Compound, Space group, System, Functional, Remark, Result, experiment
Fe2O8PbSb3, Ama2, -, PBE+U, -, maximum site-projected spin moment 4.300 Bohr magnetons, -
MgNiO2, R-3m, -, PW91, -, maximum site-projected spin moment 1.547 Bohr magnetons, -
wolframite nickel tungstate, -, uniaxial [001] strain of -2.4%, hybrid DFT (HSE06), -, maximum site-projected spin moment 1.726 Bohr magnetons, "NiWO4 (P2/c): ordered moment = 2.25 μB (for Ni, by neutron diffraction, on a single crystal)"
BiCl2PrSe2, P4mm, -, PBE+D3(BJ), -, maximum site-projected spin moment 1.916 Bohr magnetons, -
F7NiTlZr, Cmcm, -, DFT (r2SCAN), -, maximum site-projected spin moment 1.790 Bohr magnetons, -
CoFeNb2O8, Cm, -, PBE+U, -, maximum site-projected spin moment 4.280 Bohr magnetons, -
CrCsP2Se7, C2, under 2 GPa pressure, DFT-PBE, -, maximum site-projected spin moment 2.819 Bohr magnetons, -
Ag3LuO12V4, C2/m, -, DFT (r2SCAN), -, maximum site-projected spin moment 0.820 Bohr magnetons, -
alpha-manganese sulfate, -, -, DFT (LDA), -, maximum site-projected spin moment 4.811 Bohr magnetons, "ordered moment = 4.8 μB (for Mn, 4.2 K, neutron powder diffraction)"
4H-strontium manganite, P63/mmc, (0001)-plane biaxial strain: -1.5%, DFT-PBE, not the ground state, maximum site-projected spin moment 2.664 Bohr magnetons; E(ε) − E(0) 4.921 meV per atom; average in-plane stress (σ_xx + σ_yy)/2 (tensile > 0) -4.214 GPa, "unstrained SrMnO3 (cubic perovskite, Pm-3m): ordered moment = 2.6 μB (for Mn)"
PtRu7, Im-3m, -, LDA (VWN), -, maximum site-projected spin moment 0.000 Bohr magnetons, -
BaCrLaO4, Cmcm, -, DFT (r2SCAN), -, maximum site-projected spin moment 2.770 Bohr magnetons, -
CrCu2O5Sr2, Immm, -, DFT (r2SCAN), -, maximum site-projected spin moment 3.420 Bohr magnetons, -
AlBa2FeO5, Imma, -, DFT (r2SCAN), -, maximum site-projected spin moment 4.020 Bohr magnetons, -
spinel cobalt orthosilicate, -, "AFM, alternating (001) planes", DFT-PBE, -, maximum site-projected spin moment 2.536 Bohr magnetons; energy relative to the ferromagnetically initialized state 153.6 meV per Co atom, "Co2SiO4 (orthorhombic, Pnma): ordered moment = 3.3 μB (for Co, 4.2 K)"
CaO2RuS, P4/mmm, fixed SrRuO2S cell, DFT (r2SCAN), doubtful, maximum site-projected spin moment 0.678 Bohr magnetons, -